First-principles data

Crystal, Symmetry, System, Functional, Remark, Result, experiment
(10-11) trigonal tellurium surface, -, t_film = 18.9 Å, rSCAN, doubtful: it includes the strain energy of another functional's geometry, surface energy 0.31 J/m², -
rhombohedral barium titanate, -, -, PBE, -, mean electronic relative permittivity 5.516; long-wavelength refractive index (mean over directions) 2.349; birefringence (extraordinary less ordinary index) -0.146, "BaTiO3 (P4mm): electronic permittivity = 5.4, size of the birefringence = 0.097 (single crystal, at 450 nm); BaTiO3 (phase not stated): refractive index = 2.4 (single crystal, at 589 nm, described as isotropic)"
trigonal Mo3S4Te4W, "P3m1, #156", "neutral W-on-Mo antisite defect (W_Mo) (site 2 of 3), 36-atom cell, μi = μi(pure element)", PBEsol, doubtful: it includes the strain energy of another functional's geometry, formation energy 0.18 eV, -
trigonal MoS3TeW, "P3m1, #156", "Cl dopant on a S site (Cl_S) (site 1 of 3), 16.7% Cl-doped", PBE+D3(BJ), doubtful, net spin moment of the cell 0.114 μB; largest spin moment on one atom 0.077 μB, -
rhombohedral AlGaP2, "R3m, #160", -, PBE, -, lattice constant a 3.894 Å; lattice constant c 19.07 Å; density 3.157 g/cm³; mean distance to the nearest neighbour 2.382 Å; shortest distance between two atoms 2.381 Å, -
hexagonal WS2 (tungsten disulfide), "P63/mmc, #194", "2D sheet, 3 layers thick", PBE+D3(BJ), -, electron affinity 3.97 eV, "WS2 (R3m): electron affinity = 3.62 eV (film, 1 layer, inverse photoemission with UPS)"
MnB2VO6, R-3, "In substituting for V, 1 in 4", PBE, -, density of states within about 0.4 eV of the Fermi level 0.316 states/eV per atom; spin polarisation near the Fermi level 99.97 %; net spin moment of the cell 22 μB; largest spin moment on one atom 3.763 μB, -
(11-20) rhombohedral AgAu surface, "R-3m, #166", t_film = 8.8 Å, PBE+rVV10L, -, work function 4.59 eV, -
trigonal Hf2S3Se3Zr, "P3m1, #156", "As dopant on a Se site (As_Se) (site 3 of 3), on 1 of 12 sublattice sites", PBE+D3(BJ), doubtful, net spin moment of the cell 0.334 μB; largest spin moment on one atom 0.080 μB, -
AlInGa2S6, R3, "Ge substituting for Ga (site 1 of 2), 1 in 6", r²SCAN, "doubtful: the moment doesn't fit the electron count, so bands are partly filled on this k-mesh", net spin moment of the cell 0.876 μB; largest spin moment on one atom 0.181 μB, -
trigonal CNbTa, "P3m1, #156", -, PBEsol, -, lowest optical phonon at the zone centre (negative if imaginary) 149.1 cm⁻¹, -
orthorhombic CoNi3Si4Zr2, "C222, #21", -, SevenNet-l3i5 (machine-learned potential), -, elastic Debye temperature 419.1 K, -
orthorhombic CdO6Sn5, "Pmm2, #25", "N dopant on an O site (N_O) (site 1 of 4), on 1 of 12 sublattice sites", r2SCAN+D3(BJ), -, substitution energy 3.43 eV, -
Cd5S3SeTe, Cm, "neutral Cd vacancy (site 4 of 5), 30-atom cell, from the pure elements", optB88-vdW, doubtful: it includes the strain energy of another functional's geometry, formation energy 3.15 eV, -
(11-20) beta-molybdenum disilicide surface, -, t_film = 3.8 Å, r2SCAN+D3(BJ), -, surface energy 2.64 J/m², -
triclinic Ge2MgN8Sn2Zn3, "P1, #1", -, PW91, doubtful: it includes the strain energy of another functional's geometry, energy of mixing from Zn2SnGeN4 and Mg2SnGeN4 in the Pc structure 2.910 meV/atom, -
orthorhombic PtSi, Pnma, "(001) surface, 11.8 Å film", optB88-vdW, doubtful: it includes the strain energy of another functional's geometry, surface energy 1.58 J/m², -
stishovite (SiO2), P42/mnm, "(101) surface, 6.8 Å film", rVV10, doubtful: it includes the strain energy of another functional's geometry, surface energy 2.07 J/m², "SiO2 (amorphous): mean surface energy = 0.259 J/m² (296 K, surface in air, HF solution calorimetry)"
Bh-ordered CoPt, -, -, LDA, -, net magnetic moment 1.07 μB per atom, "CoPt (L1_0, P4/mmm): saturation moment per atom = 0.95 μB (sample only partially ordered, neutron diffraction)"
trigonal NbSeTe, "P-3m1, #164", "2D sheet, 5 layers thick", PBE+D3(BJ), -, cleavage energy 0.62 J/m², -
HfSTe, P3m1, "sheet, 2 layers", PBE+D3(BJ), -, cleavage energy 0.45 J/m², -
GaAl2B2As5, Imm2, "neutral Al vacancy (site 2 of 2), 50-atom cell, from the pure elements", PBEsol, -, formation energy 1.91 eV, -
Sb2S3, R-3m, "sheet, 3 layers", HSEsol, -, ionization potential 5.97 eV, -
FeSi-type cobalt monosilicide, -, "neutral H interstitial (H_i), supercell of 32 atoms, under silicon-rich conditions", PET-OMat-S (machine-learned potential), -, formation energy 1.00 eV, -
(001) orthorhombic Mo2W surface, "Fmmm, #69", t_film = 6.6 Å, r²SCAN, doubtful: it includes the strain energy of another functional's geometry, surface energy 3.14 J/m², -
(11-20) A-type scandium oxide surface, -, t_film = 10.1 Å, PBE, -, ionization potential 4.70 eV, -
monoclinic S3SeSi2, "Cm, #8", -, PBE+D3(BJ), -, mean electron effective mass 0.89 electron masses, -
tetragonal AgCuLi2S2, "P-4m2, #115", -, r²SCAN, -, highest zone-centre vibration of the computed cell 424.9 cm⁻¹; energy of mixing from LiCuS and LiAgS in the P42/mmc structure 6.837 meV/atom, -
Ge2SSe, P21/m, "sheet, 2 layers", GLLB-SC, -, calculated band gap 2.15 eV, "bulk Ge2SSe (alloy, Pnma): band gap = 1.28 eV (optical absorption)"
hexagonal AlNTi2, "P63/mmc, #194", "neutral N vacancy (V_N), calculated in a cell of 32 atoms", PBEsol, -, mean outward shift of the defect site's first shell of neighbours 0.055 Å; largest shift of a host atom 0.056 Å, -
GaS, R-3m, "sheet, 4 layers", PBE+D3(BJ), -, ionization potential 5.67 eV, GaS (P63/mmc): ionisation energy = 6.5 eV (ultraviolet photoemission in ultrahigh vacuum)
monoclinic S7SeSn4, "Pm, #6", "2D sheet, 2 layers thick", PBE+D3(BJ), doubtful, ionization potential 6.59 eV, -